Calculated properties

Compound & Space group & System & Theory & Remark & Result & lab value \\
\hline
Sc3Ag3ReSe8 & R-3m & - & PET-OMat-S (machine-learned potential) & - & volume per atom 23.3 A^3/atom & - \\
KZrS2 & R-3m & - & r2SCAN meta-GGA & - & bulk elastic modulus 61 GPa & - \\
magnesium cadmium zinc sulfide MgCd$_{4}$Zn$_{3}$S$_{8}$ & #156 & uniaxial [0001] strain of +1.6%, laterally clamped & DFT (PBEsol) & - & hole effective mass m$_{h}$* harmonically averaged over directions 0.457 m₀; energy relative to the unstrained structure 1.738 meV per atom; uniaxial normal stress (compression negative) 1.808 GPa & - \\
barium strontium magnesium telluride Ba$_{2}$SrMgTe$_{4}$ & #10 & - & DFT (PBEsol) & - & polycrystalline transverse sound velocity 1.901 km s⁻¹; elastic Debye temperature θ$_{D}$ 190.6 K & - \\
MnFe4Al3 & P4/mmm & -1% uniaxial strain along [001] & HISS & doubtful: it relaxed to a cell whose proportions differ from the given one's by over 8% & volume per atom 14.2 A^3/atom & - \\
Ni-Au-Cu-Sn compound NiAu$_{2}$CuSn$_{2}$ & #71 & - & PET-OMat-S (machine-learned potential) & - & bulk elastic modulus 96 GPa & - \\
W-Ru compound WRu$_{8}$ & #139 & - & GFN1-xTB (tight binding) & - & isotropic shear modulus μ (Hill approximation) 143.1 GPa; Hill-averaged Young's modulus 352.6 GPa; C11 450.1 GPa; C12 59.06 GPa; C13 152.8 GPa; C33 345.1 GPa & - \\
Cs2NaScCl6 double perovskite & Fm-3m & +1% biaxial strain in the (001) plane & rSCAN & doubtful: the result may have an error that comes from the set-up or the analysis & effective mass of electrons 3.13 m₀ & - \\
SnTaSTe$_{3}$ & #156 & - & r2SCAN+D3(BJ) & - & mass density 7.068 g/cm^3; average nearest-neighbor distance 2.758 angstrom; a-axis lattice constant 3.818 angstrom; c-axis lattice parameter 13.30 angstrom; average nearest-neighbor distance at the 6-coordinate Sn site 2.882 angstrom & - \\
elemental iron & #225 & applied [001]–[110] shear of +1.2% & DFT (PBEsol) & - & average nearest-neighbor distance 2.396 angstrom; shortest Fe–X distance (X in the first shell) 2.396 angstrom; maximum distance from Fe to its first-shell neighbors 2.417 angstrom & - \\
Al4GaSb5 & I-4 & - & mBJ & doubtful & effective mass of electrons 0.20 m₀ & - \\
SnSiO4 & F-43m & - & OFR2 & - & volume per atom 22.4 A^3/atom & - \\
ruthenium cobalt silicide RuCo$_{3}$Si$_{8}$ & #65 & under 8 GPa & r2SCAN+rVV10 & - & density of electronic states g(E) within roughly 0.4 eV on either side of the Fermi level 0.364 states/eV per atom & - \\
Ni-Pd-Sn compound Ni$_{2}$PdSn$_{2}$ & #156 & (0001) in-plane biaxial strain of +1% & r2SCAN meta-GGA & - & lattice strain perpendicular to the (0001) planes -0.573 % & - \\
scandium copper gallium germanide Sc$_{3}$CuGa$_{3}$Ge$_{2}$ & #189 & - & r2SCAN meta-GGA & - & mass density 5.934 g/cm^3; average nearest-neighbor distance 2.613 angstrom; a-axis lattice constant 6.747 angstrom; c-axis lattice parameter 3.924 angstrom; average nearest-neighbor distance at the 9-coordinate Cu site 2.594 angstrom & - \\
scandium aluminum gallium nitride ScAl$_{2}$Ga$_{2}$N$_{5}$ & #119 & (001) in-plane biaxial strain of -0.5% & HSE06 hybrid DFT & - & calculated direct band gap 3.671 eV; energy relative to the unstrained structure 0.499 meV per atom; average in-plane normal stress (+ tensile, − compressive) -1.250 GPa & - \\
indium aluminum chloride InAlCl$_{6}$ & #5 & +1% strain applied along the [100] axis & DD-PBE0 & - & calculated band gap 6.59 eV & - \\
Ti-Co-Rh compound Ti$_{2}$Co$_{3}$Rh$_{3}$ & #166 & - & rMS-RPBEl & doubtful: it includes the strain energy of another functional's geometry & formation energy from the elements -0.42 eV/atom & - \\
silicon(IV) oxide & #180 & - & GW (G₀W₀@PBE) & - & calculated direct band gap 8.927 eV & SiO2 (P42/mnm): optical gap = 8.75 eV (single crystal, 290 K, optical absorption threshold) \\
U-Co-Ga compound UCoGa$_{5}$ & #123 & +2% strain applied along the [001] axis & r2SCAN+SOC & - & volume per atom 16.9 A^3/atom & unstrained UCoGa5 (P4/mmm): volume = 17.24 Å³/atom (diffraction) \\
scandium sesquioxide & #60 & at the lattice parameters of In$_{2}$O$_{3}$ & DFT (PBEsol) & doubtful & hole effective mass m$_{h}$* harmonically averaged over directions 1.283 m₀ & - \\
magnesium cadmium lead oxide MgCdPb$_{2}$O$_{4}$ & #25 & at the lattice parameters of MgCdSn$_{2}$O$_{4}$ & HSE06+D3 & - & calculated band gap 1.73 eV & - \\
hexagonal close-packed elemental lithium & - & - & DFT (PBEsol) & doubtful: the result may have an error that comes from the set-up or the analysis & isotropic shear modulus μ (Hill approximation) 4.52 GPa; Hill-averaged Young's modulus 12.23 GPa & Li (Im-3m): shear modulus = 4.22 GPa; Li (phase not stated): Young's modulus = 11.5 GPa (83 K, low reliability) \\
Ir2Pt2Cu3 & C2/m & - & DFT (PBEsol) & - & frequency of the lowest Γ-point optical mode (negative values denote imaginary frequencies) 100.4 cm-1 & - \\